1. tetragonal BaS2 (barium sulfide) [No. 140], (001) in-plane biaxial strain of +0.5%: r2SCAN meta-GGA lattice constant a 6.395 Å, lattice constant c 8.180 Å, density 4.000 g/cm³, mean distance to the nearest neighbour 2.497 Å, shortest distance from S to its first shell of neighbours 2.107 Å, longest distance from S to its first shell of neighbours 2.107 Å; vs experiment: unstrained BaS2 (YbS2 type, C2/c): density 3.84 g/cm³ (single crystal, X-ray density, X-ray diffraction)
2. Nb2Pt3Zn [P4/mmm]: r2SCAN meta-GGA lattice constant a 2.830 Å, lattice constant c 11.61 Å, density 14.94 g/cm³, mean distance to the nearest neighbour 2.751 Å, mean distance from Nb to its 12 nearest neighbours 2.834 Å
3. tetragonal intermetallic BaMgIn3 [No. 119], (001) in-plane biaxial strain of -1%: r2SCAN meta-GGA lattice constant a 4.790 Å, lattice constant c 12.68 Å, density 5.774 g/cm³, mean distance to the nearest neighbour 3.070 Å, shortest distance from Ba to its first shell of neighbours 3.681 Å, longest distance from Ba to its first shell of neighbours 3.974 Å
4. tetragonal AsAuO4 [No. 82]: HSE06 hybrid DFT lattice constant a 6.048 Å, lattice constant c 4.559 Å, density 6.689 g/cm³, mean distance to the nearest neighbour 1.750 Å
5. rhombohedral WSe2 (tungsten selenide) [No. 166]: r2SCAN+rVV10 lattice constant a 3.296 Å, lattice constant c 19.49 Å, density 9.287 g/cm³, mean distance to the nearest neighbour 2.545 Å, mean distance from W to its 6 nearest neighbours 2.545 Å; vs experiment: WSe2 (P63/mmc): density 9.2 g/cm³
6. alpha-B [No. 166], +1.5% [11-20] uniaxial strain: r2SCAN meta-GGA lattice constant a 4.903 Å, lattice constant c 12.51 Å, density 2.460 g/cm³, mean distance to the nearest neighbour 1.721 Å, shortest distance from B to its first shell of neighbours 1.668 Å, longest distance from B to its first shell of neighbours 2.075 Å; vs experiment: unstrained B (alpha-rhombohedral, R-3m): a = 4.907, c = 12.559 Å; unstrained B (phase not stated): density 2.3 g/cm³ (293 K)
7. AuBe5-type Ni5Zr: r2SCAN meta-GGA lattice constant a 6.647 Å, density 8.699 g/cm³, mean distance to the nearest neighbour 2.467 Å; vs experiment: a = 6.71 Å (powder X-ray diffraction)
8. CdHgSe2 [R3m]: r2SCAN meta-GGA lattice constant a 4.359 Å, lattice constant c 21.29 Å, density 6.697 g/cm³, mean distance to the nearest neighbour 2.663 Å
9. orthorhombic CGe2SiSn4 [No. 38], -0.8% [100] uniaxial strain: r2SCAN meta-GGA lattice constant a 4.092 Å, lattice constant b 8.260 Å, lattice constant c 11.84 Å, density 5.479 g/cm³, mean distance to the nearest neighbour 2.334 Å, shortest distance from Ge to its first shell of neighbours 2.073 Å
10. monoclinic BaSrF2 (barium strontium fluoride) [No. 12]: r2SCAN meta-GGA lattice constant a 7.716 Å, lattice constant b 4.448 Å, lattice constant c 7.103 Å, density 3.845 g/cm³, mean distance to the nearest neighbour 2.502 Å, mean distance from Sr to its 2 nearest neighbours 2.431 Å
11. Pd6GeSi2 [P-6]: r2SCAN meta-GGA lattice constant a 6.549 Å, lattice constant c 3.495 Å, density 9.813 g/cm³, mean distance to the nearest neighbour 2.481 Å
12. MgLa2 [P4/mmm]: r2SCAN meta-GGA lattice constant a 3.895 Å, lattice constant c 13.28 Å, density 4.983 g/cm³, mean distance to the nearest neighbour 3.482 Å, mean distance from La to its 12 nearest neighbours 3.691 Å